At the DFT-PBEsol level, tantalum(V) oxide [I4/mmm, No. 139] shows a theoretical minimum direct energy gap of 1.569 eV. Experimentally, Ta2O5 (Amm2) has a band gap of 4.0 eV (powder, diffuse reflectance).